| Formula | Space group | System | Method | Average volume per atom [Å³ per atom] | experimental value |
|---|---|---|---|---|---|
| ordered Si$_{0.75}$Ge$_{0.25}$C | P$\bar{4}$3m, cubic | - | DFT (LDA) | 11 | - |
| molybdenum monophosphide | P$\bar{6}$m2, hexagonal | +0.8% [1$\bar{1}$00] uniaxial strain | r2SCAN+SOC | 14 | unstrained MoP (P-6m2): volume 14.35 Å³/atom (diffraction) |
| Pd$_2$NbTi$_3$ | P4/mmm, tetragonal | - | DFT-PBEsol | 16 | - |
| AlGaV2O8 | C2/m | - | DFT-HSE06 | 11 | - |
| ordered GaP$_{0.6}$As$_{0.4}$ | Cm, monoclinic | at 2 gigapascals | DFT-PBEsol | 21 | - |
| Lu$_2$NSeF | C2/m, monoclinic | - | PET-MAD-S 1.6 (machine-learned potential) | 17 | - |
| CaMn3O6 | R3 | - | DFT-HSE06 | 11 | CaMn3O6 (P21/c): volume 10.85 Å³/atom (diffraction) |
| Ti2Ag3 | C2/m | - | DFT-r2SCAN | 17 | - |
| InHg$_2$KSe$_4$ | I222, orthorhombic | - | DFT-r2SCAN | 31 | - |
| ordered Ga$_{0.25}$Al$_{0.75}$P$_{0.75}$Sb$_{0.25}$ | Amm2, orthorhombic | - | HISS | 22 | - |
| Hf2ZrTiO8 | Cmmm | - | DFT-HSE06 | 12 | - |
| RuTlLiH$_6$ | P312, trigonal | - | DFT-r2SCAN | 11 | - |
| C2Ge7Si3 | P3m1 | - | vdW-DF3-opt2 | 18 | - |
| Rh$_2$Ti | Cmmm, orthorhombic | biaxial ε$_∥$ = -0.5%, (001) plane | DFT-r2SCAN | 14 | - |
| Nb$_2$W$_3$Ta$_2$ | R$\bar{3}$m, rhombohedral | - | r2SCAN+SOC | 17 | - |
| PdSnPt$_2$Se$_8$ | P$\bar{1}$, triclinic | - | rVV10 | 23 | - |